vdW-DF3-opt2 run on hcp Dy finished: isotropic shear modulus = 25.7 GPa, isotropic Young's modulus = 64.4 GPa, isotropic Poisson's ratio = 0.251, elastic constant C11 = 74.6 GPa, elastic constant C12 = 22.6 GPa, elastic constant C13 = 26.5 GPa; vs observed: shear modulus 25.4 GPa (low reliability), Young's modulus 63.1 GPa (derived from other measured elastic data), Poisson's ratio 0.247 (polycrystal, 295 K), C11 74.66 GPa (hexagonal, single crystal, 298 K), C12 26.16 GPa (α, hcp, single crystal, 298 K, adiabatic), C13 22.33 GPa (hexagonal, single crystal, 298 K)
RPBE run on LaPdBi [F-43m, No. 216] finished: isotropic shear modulus = 29.6 GPa, isotropic Young's modulus = 76.9 GPa, isotropic Poisson's ratio = 0.298, elastic constant C11 = 110 GPa, elastic constant C12 = 40.0 GPa, elastic constant C13 = 40.0 GPa; vs observed: Young's modulus 83 GPa (half-Heusler, polycrystal, spark plasma sintered, PEM)